- HfCrN [P4/nmm]: PET-OMat-S (machine-learned potential) mean atomic volume 12 Å^3/atom
- Li<sub>2</sub>SrO<sub>2</sub> [I4<sub>1</sub>/amd]: r2SCAN mean atomic volume 14 Å^3/atom
- Nb3Ru4In [R-3m]: MACE-MPA-0 (machine-learned potential) mean atomic volume 16 Å^3/atom
- platinum [R-3m]: MS-PBEl mean atomic volume 15 Å^3/atom [measured: Pt (Fm-3m): volume 15.09 Å³/atom (diffraction)]
- Ga<sub>6</sub>K [Pm-3m]: SevenNet-l3i5 (machine-learned potential) mean atomic volume 34 Å^3/atom
- Zr3NiO [Cmcm], +1.5% biaxial strain in the (010) plane: MACE-MPA-0 (machine-learned potential) mean atomic volume 17 Å^3/atom
- In<sub>3</sub>Co<sub>3</sub>Pd<sub>2</sub> [P-62m]: PBEsol mean atomic volume 16 Å^3/atom
- Au<sub>2</sub>TiHf [C2/m], +2.4% axial strain in the [100] direction: PBEsol mean atomic volume 18 Å^3/atom